Calculated properties

[SevenNet-l3i5+D3(BJ) (machine-learned potential)] LaOBiTe₂ (P4/nmm): atomic volume = 28.3 Å3/atom
[r2SCAN] titanium orthosilicate (Cmmm): directional harmonic mean hole mass ⟨1/mh*⟩⁻¹ = 1.756 m0
[HSE06@PBE] Ag₂Li₂OI₂ (I4/mmm): theoretical minimum vertical band gap = 3.386 eV
[PBEsol] Ca₂Mn₂N (P4/mmm), (001)-plane biaxial strain: -0.5%: average DOS within approximately ±0.4 eV of the Fermi level = 0.833 states/eV per atom
[LDA] ScTiCu2 (P4/mmm), -1.2% biaxial strain in the (001) plane: average DOS within approximately ±0.2 eV of the Fermi level = 1.202 states/eV per atom, avg. Fermi velocity vF = 2.275 10⁵ m/s, degree of spin polarisation around EF = 11.92 %, largest single-site spin moment (m_max) = 0.346 μ_B
[PBEsol] NaCdSb (Pnma): length of lattice vector a = 7.928 Å, lattice parameter b = 4.735 Å, c = 8.422 Å, calculated density = 5.403 g/cc, mean nearest-neighbor separation = 2.975 Å, shortest Cd–X distance (X in the first shell) = 2.861 Å
[LAK] cesium strontium bromide (Pnma): theoretical minimum vertical band gap = 5.077 eV
[r2SCAN] HfTa₂Fe (P4/mmm): average DOS within approximately ±0.2 eV of the Fermi level = 0.753 states/eV per atom, avg. Fermi velocity vF = 4.284 10⁵ m/s, degree of spin polarisation around EF = -2.30 %, largest single-site spin moment (m_max) = 1.437 μ_B
[PET-MAD-S 1.6 (machine-learned potential)] Bi3AsSe6, sheet, +1.2% uniaxial strain along a shortest lattice vector: ΔE vs. the undeformed cell = 0.642 meV atom⁻¹, 2D uniaxial stress σ (positive in tension) = 0.611 N/m
[r2SCAN] cinnabar mercuric telluride, under biaxial strain of +1% in the (0001) plane, other dimensions fixed: ΔE vs. the undeformed cell = 0.516 meV atom⁻¹, mean biaxial stress (tension positive) = 0.241 GPa
[HSE06] wurtzite gallium antimonide (P6₃mc): theoretical electronic band gap = 0.47 eV; vs expt.: GaSb (P63mc): band gap 0.84 eV (nanostructure, monochromated valence EELS onset)
[PBEsol] magnesium plumbide (Fm-3m): atomic volume = 26.6 Å3/atom; vs expt.: volume 26.38 Å³/atom (293 K, diffraction)
[r2SCAN] ordered Sn₀.₅Ge₀.₅O₂ (Cmmm) (remark: without LO-TO splitting): ω_max(Γ) = 808 cm-1
[PBEsol] lanthanum lutetium oxide (P3m1), at the lattice parameters of YLuO₃ (remark: without LO-TO splitting): ω_max(Γ) = 568 cm-1
[PBEsol] Fe₂Pt₃Ni₃ (P4mm), (001)-plane biaxial strain: +1%: net spin moment = 1.14 μB per atom
[LDA] LiMoP₂O₈ (P2₁/c), -1.5% uniaxial strain parallel to [100]: largest single-site spin moment (m_max) = 0.766 μ_B
[Stillinger-Weber (force field)] CdHgSSe (P3m1): atomic volume = 26.4 Å3/atom
[PBEsol] spinel nickel cobalt sulfide: atomic volume = 13.9 Å3/atom
[PBE] KSrCO₃F (P-6m2) (remark: doubtful): directional harmonic mean hole mass ⟨1/mh*⟩⁻¹ = 2.012 m0
[r2SCAN] cubic tungsten(VI) oxide, (001)-plane biaxial strain: -1% (remark: doubtful): directional harmonic mean hole mass ⟨1/mh*⟩⁻¹ = 1.634 m0
[PBEsol] HfTi₂TaSi₄ (Pmmm): atomic volume = 15.3 Å3/atom
[rev-vdW-DF2] osmium (P6₃/mmc): atomic volume = 14.0 Å3/atom; vs expt.: volume 13.98 Å³/atom (diffraction)
[GLLB-SC] germanium phosphide, ultrathin sheet: directional harmonic mean hole mass ⟨1/mh*⟩⁻¹ = 0.347 m0
[revPBE] HfNb₂N₃ (P4/mmm): theoretical electronic band gap = 0.00 eV